DFT results

(NH3OH)N5·2H2O (P2_1/c)
functional: HSE06+D3
V/N: 9.1 Å³ per atom
experiment: volume = 9.18 Å³/atom (173 K, diffraction)

Ti2Ni2Cd (P4/mbm)
functional: r²SCAN
V/N: 14.5 Å³ per atom

GaAlSi2As2 (P63mc)
functional: r²SCAN+rVV10
V/N: 21.8 Å³ per atom

vaterite-type TmBO3 (C2/c)
functional: r²SCAN
V/N: 10.4 Å³ per atom
experiment: TmBO3 (P63/mcm): volume = 10.88 Å³/atom (diffraction)

ScCdSbTe (P6_3mc)
functional: r²SCAN
V/N: 30.2 Å³ per atom

Sc2WN4 (Fd-3m)
functional: r²SCAN
V/N: 12.2 Å³ per atom

LiYFeH6 (F-43m)
functional: r²SCAN
V/N: 8.1 Å³ per atom

Fe3Sn (Pm-3m)
functional: r²SCAN
V/N: 14.0 Å³ per atom
experiment: Fe3Sn (P63/mmc): volume = 13.98 Å³/atom (diffraction)

zinc-blende AlAs
functional: HSE
V/N: 23.0 Å³ per atom
experiment: volume = 22.67 Å³/atom (diffraction)

La4Ni2O9 (P2/c)
functional: r²SCAN+U
V/N: 12.8 Å³ per atom

Tl4TiSnO6 (P2_1/m)
functional: r²SCAN+U
V/N: 16.8 Å³ per atom

K2LiAsO4 (P2_12_12_1)
functional: GGA-PBEsol
V/N: 15.9 Å³ per atom

Tb4HfAl15 (R-3m)
functional: r²SCAN
V/N: 18.7 Å³ per atom

NaHg6Zn (I-42m)
functional: r²SCAN+rVV10
V/N: 24.6 Å³ per atom

Ti4NbC3N2 (I4/mmm)
functional: r²SCAN
V/N: 10.1 Å³ per atom

Bi4GeSe7 (P-3m1)
functional: rev-vdW-DF2
V/N: 28.0 Å³ per atom